Simulation summary

Sn2RbCl5 in I4/mcm | r²SCAN+rVV10 | cell volume per atom 28.0 Å^3/atom
Al5Fe7Y in Imm2 | GGA-PBE | cell volume per atom 13.9 Å^3/atom
Fe2O3 in C2 | r²SCAN+U | cell volume per atom 11.0 Å^3/atom [experiment: Fe2O3 (R-3c): volume 10.04 Å³/atom (diffraction)]
AgAl2Cl8 in C2/m | r²SCAN+rVV10 | cell volume per atom 26.5 Å^3/atom
VOCl2 in Imm2 | r²SCAN+U+rVV10 | cell volume per atom 18.6 Å^3/atom
CoBa2O3 in P-1 | r²SCAN+U | cell volume per atom 17.4 Å^3/atom
Heusler SnMnNi2 | r²SCAN | cell volume per atom 13.6 Å^3/atom [experiment: volume 13.85 Å³/atom (diffraction)]
CrAs3O6 in Aem2 | r²SCAN+U | cell volume per atom 14.3 Å^3/atom
rock-salt CsH in Fm-3m | r²SCAN+rVV10 | cell volume per atom 31.1 Å^3/atom [experiment: volume 32.40 Å³/atom (diffraction)]
Mn4Rh4PdSb in C2/m | r²SCAN+rVV10 | cell volume per atom 14.6 Å^3/atom
AgLiO2 in Imm2 | r²SCAN+rVV10 | cell volume per atom 12.1 Å^3/atom
Fe3GeO6 in P1 | r²SCAN+U | cell volume per atom 10.1 Å^3/atom
Sn5Mn6HfSb in P-6m2 | r²SCAN | cell volume per atom 18.5 Å^3/atom
MoGeSi in P4/nmm | r²SCAN | cell volume per atom 14.2 Å^3/atom
B2 AlCe | r²SCAN | cell volume per atom 25.8 Å^3/atom
OsYCl in P4/nmm, non-spin-polarized | GGA-PBE | cell volume per atom 23.7 Å^3/atom
Ru2La3Si3 in Cmcm | r²SCAN | cell volume per atom 22.2 Å^3/atom
Th2Te in P4/nmm | r²SCAN+rVV10 | cell volume per atom 30.4 Å^3/atom
UO2Br2 in Pnma | r²SCAN | cell volume per atom 23.6 Å^3/atom
NbReSi4 in P4/mmm | r²SCAN | cell volume per atom 13.7 Å^3/atom
Pt3Si in I4/mcm | r²SCAN | cell volume per atom 14.7 Å^3/atom
VFeLi3O5 in Cm | r²SCAN | cell volume per atom 8.6 Å^3/atom
IrLiGe in P4/nmm | GGA-PBEsol | cell volume per atom 16.4 Å^3/atom
Rb2K7Cl11 in P-1 | r²SCAN+rVV10 | cell volume per atom 31.7 Å^3/atom
LaCs3Sb2 in Ibam | r²SCAN+rVV10 | cell volume per atom 52.0 Å^3/atom
Cu2TlLiS2 in P4/nmm | r²SCAN | cell volume per atom 18.0 Å^3/atom
Nb3CeO9 in C2/m | r²SCAN | cell volume per atom 12.0 Å^3/atom
BaAl2O(BO3)2 in Cm, no spin | r²SCAN | cell volume per atom 14.7 Å^3/atom
Au4Ho3Sb4 in I-42m | r²SCAN | cell volume per atom 26.0 Å^3/atom
Mn2Rb3Br7 in P63 | r²SCAN | cell volume per atom 36.7 Å^3/atom
TaWTe4 in C2/m | r²SCAN+rVV10 | cell volume per atom 26.1 Å^3/atom
Ti2Ba4O7 in C2/m | r²SCAN | cell volume per atom 16.7 Å^3/atom